KLaNb₂O₆ in P4/mmm by GGA-PBE -> average volume per atom 13.3 Å^3/atom
RbAu₅ in P6/mmm by PET-OMat-S (machine-learned potential) -> average volume per atom 22.8 Å^3/atom [experimental value: volume 21.30 Å³/atom (diffraction)]
CSi11 in P3m1 by GFN1-xTB (tight binding) -> average volume per atom 20.2 Å^3/atom
HfTiSiGeO₈ in I4̄m2 by DFT-LDA -> average volume per atom 10.4 Å^3/atom